With PBE, we obtain for Pd an electronic density of states near the Fermi level (within about 0.2 eV) of 2.237 states/eV per atom, an avg. Fermi velocity vF of 2.745 10⁵ m/s, a G_VRH of 44.23 GPa, a Young's modulus E in the Hill approximation of 122.2 GPa, a second-order elastic constant C11 of 204.2 GPa and a second-order elastic constant C12 of 154.6 GPa. Measurements on it find a shear modulus of 44.1 GPa (polycrystal, 293 K), a Young's modulus of 112 GPa (fcc, 298 K), a C11 of 221 GPa (fcc, single crystal) and a C12 of 174.15 GPa (single crystal, 220 K).
With r²SCANh, we obtain for ordered Mg0.5Cd0.25Zn0.25Te (Cm, no. 8) a calculated smallest direct gap of 2.366 eV.
Calculations on CdBeSeTe (P3m1) with PBE yield a heat of formation of -0.4 eV atom⁻¹.
Calculations on NaCl-type SrTe with WC yield a calculated band gap Eg of 1.6 eV. In the lab, SrTe (Fm-3m) shows a smallest direct gap of 3.6 eV (optical spectroscopy).
Calculations on Ba3O9Ti2Zr (Amm2, no. 38) with PBE yield a heat of formation of -3.2 eV atom⁻¹.
Calculations on C2CrEu2 (Pnma, no. 62) with PBE+U yield a heat of formation of 0.2 eV atom⁻¹.
Calculations on InAlO3 (R3) with PBE (remark: doubtful) yield a hole eff. mass (directional harmonic avg.) of 3.198 m₀.
Calculations on Al3Ga2InN6 (Cm, no. 8) with GW (G0W0 from PBE) yield a calculated smallest direct gap of 3.636 eV.
Calculations on Ge5C7 (Cm) (-1.5% biaxial strain in the (010) plane) with PBEsol yield an average volume per atom of 12 Å^3/atom.
With PBEsol, we obtain for CdZnSSe (P3m1) a G_VRH of 21.41 GPa, a Young's modulus E in the Hill approximation of 57.66 GPa, a second-order elastic constant C11 of 91.20 GPa, a second-order elastic constant C12 of 49.68 GPa and a second-order elastic constant C13 of 42.75 GPa.
With LAK, we obtain for LaO6Sc2Y (P-3m1, no. 164) a CBM effective mass of 0.95 m₀.
With r2SCAN, we obtain for FeHf2NbO8 (Cmm2, no. 35) (remark: doubtful) a hole eff. mass (directional harmonic avg.) of 1.612 m₀.
With PBE0, we obtain for wurtzite SeZn a calculated smallest direct gap of 2.837 eV. In the lab, it shows a band gap of 2.8 eV (wurtzite, 300 K, direct).
Calculations on CPbSeTi (R3m, no. 160) (biaxially strained by -0.75% in the (0001) plane) with rev-vdW-DF2 yield a strain perpendicular to the (0001) plane of 0.502 %.
Calculations on Ag4CuInSn2 (Pm, no. 6) with r2SCAN yield a calculated band gap Eg of 0.0 eV.
Calculations on CrKS2 (R-3m, no. 166) (biaxially strained by -3.6% in the (0001) plane) with AM05 yield a calculated band gap Eg of 0.7 eV.
Calculations on CoNi3GeSi3 (Pm) (+3% biaxial strain in the (010) plane) with MACE-MPA-0 (machine-learned potential) yield an average volume per atom of 12 Å^3/atom.
With PBEsol, we obtain for InBP2 (R3m) an electronic density of states near the Fermi level (within about 0.2 eV) of 0.099 states/eV per atom.
Calculations on an atomically thin sheet of ordered W0.5Mo0.5S1.25Se0.75 (uniaxial strain εyy = +2.4%, y in-plane and ⊥ shortest lattice vector) with r2SCAN yield an in-plane transverse strain of -0.516 %.
With GFN1-xTB (tight binding), we obtain for O2Ti(B) (biaxially strained by -3% in the (001) plane) an average volume per atom of 10 Å^3/atom. Experimentally, unstrained TiO2 (P42/mnm) has a volume of 10.39 Å³/atom (diffraction).
Calculations on TiSi4C5 (I-4m2) with PBEsol yield a ρ of 3.374 g/cm^3, a mean distance to the closest neighbouring atom of 1.902 Å, a unit-cell parameter a of 3.116 Å, a c of 22.32 Å and an avg. NN distance at the Ti site (4 neighbors) of 2.009 Å.
Calculations on CaFeO6Sc2 (R-3, no. 148) with MACE-MPA-0 (machine-learned potential) yield an average volume per atom of 13 Å^3/atom.
With MACE-MPA-0 (machine-learned potential), we obtain for ordered MgS0.25Se0.75 (Cm, no. 8) (Cm atomic arrangement with 42% mixed pairs) a total-energy difference E − E(ordered Pm) of 0.401 meV atom⁻¹.
With PET-MAD-S 1.6 (machine-learned potential), we obtain for orthorhombic PtSi (Pnma, no. 62) (external pressure of 6 GPa) (remark: without LO-TO splitting) a highest-frequency Γ mode without LO–TO splitting of 400 cm^-1.
Calculations on Ag4In6Rb (P-6m2, no. 187) (external pressure of 2 GPa) with r2SCAN yield an average volume per atom of 23 Å^3/atom.
Calculations on Cu5IrTi3W (Amm2, no. 38) (external pressure of 2 GPa) with LDA yield an electronic density of states near the Fermi level (within about 0.2 eV) of 0.665 states/eV per atom.
With PBEsol, we obtain for O6SnSr2Ti (P4/mmm, no. 123) (external pressure of 4 GPa) a unit-cell parameter a of 5.576 Å, a c of 3.960 Å, a ρ of 5.904 g/cm^3 and a mean distance to the closest neighbouring atom of 2.112 Å.
With rev-vdW-DF2, we obtain for ordered Sn0.5Ge0.5O (P4/nmm, no. 129) (uniaxially strained by +3% along [110]) a unit-cell parameter a of 3.787 Å, a c of 9.142 Å, a ρ of 5.659 g/cm^3, a mean distance to the closest neighbouring atom of 2.180 Å, a min. Sn–1NN distance of 2.233 Å and a maximum first-shell bond length around tin of 2.233 Å.
With HSE06, we obtain for β-MoSi2 (P6222) a calculated band gap Eg of 0.6 eV.
Calculations on CoNi4Si10 (I4/m) (-2% biaxial strain in the (001) plane) with r2SCAN yield a calculated band gap Eg of 0.0 eV.
Calculations on zinc-blende MgTe (external pressure of 3 GPa) with GW (G0W0 from PBE) yield a calculated smallest direct gap of 3.929 eV. In experiments on MgTe (F-43m) at ambient pressure, the band gap is 3.67 eV (2 K).
With PBEsol, we obtain for Al4Cu3Ni (P4/mmm, no. 123) (biaxially strained by +0.75% in the (110) plane) an electronic density of states near the Fermi level (within about 0.2 eV) of 0.238 states/eV per atom, a strain energy per atom of 1.085 meV atom⁻¹ and an average in-plane stress (σxx + σyy)/2 (tensile > 0) of 1.897 GPa.